Calculated properties

SnSi3Ge4 in P-43m
functional: PET-OMAD-S (machine-learned potential)
volume: 22.9 Å³/atom

YScInN3 in Pmmm
functional: MACE-MPA-0 (machine-learned potential)
volume: 13.1 Å³/atom

Zn6Te3S2Se in No. 115
functional: PET-OMAD-S (machine-learned potential)
volume: 23.9 Å³/atom

ordered W0.5Mo0.5Te2 in No. 8
functional: PBE+D3(BJ)
volume: 24.2 Å³/atom

GaAlAsP in P3m1
functional: r2SCAN+D3(BJ)
volume: 21.3 Å³/atom

ordered In0.5Ga0.5P0.5As0.5 in No. 160
functional: DFT (PBE)
volume: 25.1 Å³/atom

NbSe2Br2 in P-1
functional: PET-OMat-S+D3(BJ) (machine-learned potential)
volume: 25.3 Å³/atom
experimental value: volume 26.08 Å³/atom (293 K, diffraction)

CsPbI2Br perovskite in P4/mmm
functional: DFT (PBE)
volume: 49.2 Å³/atom
experimental value: CsPbI2Br (P21/m): volume 48.16 Å³/atom (295 K, diffraction)

LuRuS2 in No. 166
functional: PET-OMat-S (machine-learned potential)
volume: 16.7 Å³/atom

Li5Zn in No. 189
functional: PET-MAD-S 1.6 (machine-learned potential)
volume: 17.5 Å³/atom

ordered Ta0.25Nb0.75 in No. 225
functional: DFT (PBE)
volume: 18.2 Å³/atom

PtPd3Si4 in No. 36
functional: DFT (PBEsol)
volume: 14.7 Å³/atom

ordered GeS0.25Se0.25Te0.5 in No. 6
functional: rev-vdW-DF2
volume: 25.0 Å³/atom

wurtzite BP in P63mc
functional: PBE+D4
volume: 11.4 Å³/atom
experimental value: BP (F-43m): volume 11.68 Å³/atom (diffraction)

LiBiCl2Br2 in No. 65
functional: r2SCAN+rVV10
volume: 28.3 Å³/atom

ordered Hf0.5Ti0.5O2 in No. 31
functional: SevenNet-l3i5 (machine-learned potential)
volume: 19.0 Å³/atom

Ta2GaAg5 in No. 115
functional: DFT (PBE)
volume: 17.3 Å³/atom

GeSc2Se2Te2 in No. 44
functional: DFT (PBEsol)
volume: 25.4 Å³/atom

In2Sc5N7 in No. 12
functional: PET-MAD-S 1.6+D3(BJ) (machine-learned potential)
volume: 11.5 Å³/atom

Sn8Se7S in Cm
functional: rev-vdW-DF2
volume: 27.0 Å³/atom

LaI3 in No. 148
functional: r2SCAN+D3(BJ)
volume: 48.1 Å³/atom

Ni3Fe in No. 59
functional: DFT (PBEsol)
volume: 10.6 Å³/atom
experimental value: Ni3Fe (Pm-3m): volume 11.14 Å³/atom (diffraction)

CaF2 in Fm-3m
functional: SevenNet-l3i5 (machine-learned potential)
volume: 14.0 Å³/atom
experimental value: volume 13.59 Å³/atom (diffraction)

ordered WS1.5Se0.5 in No. 6
functional: vdW-DF
volume: 20.7 Å³/atom